Computed values

MgLi in P4/mmm ((1,1) superlattice) was studied in PET-OMAD-S (machine-learned potential), where its cell volume per atom equals 20 Å³ per atom.

fergusonite lanthanum orthoniobate was studied in SevenNet-0 (machine-learned potential) (remark: doubtful), where its formation energy from the elements equals -3.1 eV/atom.

Experiment gives SnAgSc (P-62m) a volume of 20.94 Å³/atom (293 K, diffraction). Within r2SCAN meta-GGA, SnAgSc in F-43m is found to have a cell volume per atom of 23 Å³ per atom.

SrCa2NBi in P4/mmm was studied in GGA-PBEsol, where its Debye temperature derived from elastic moduli equals 331.9 K.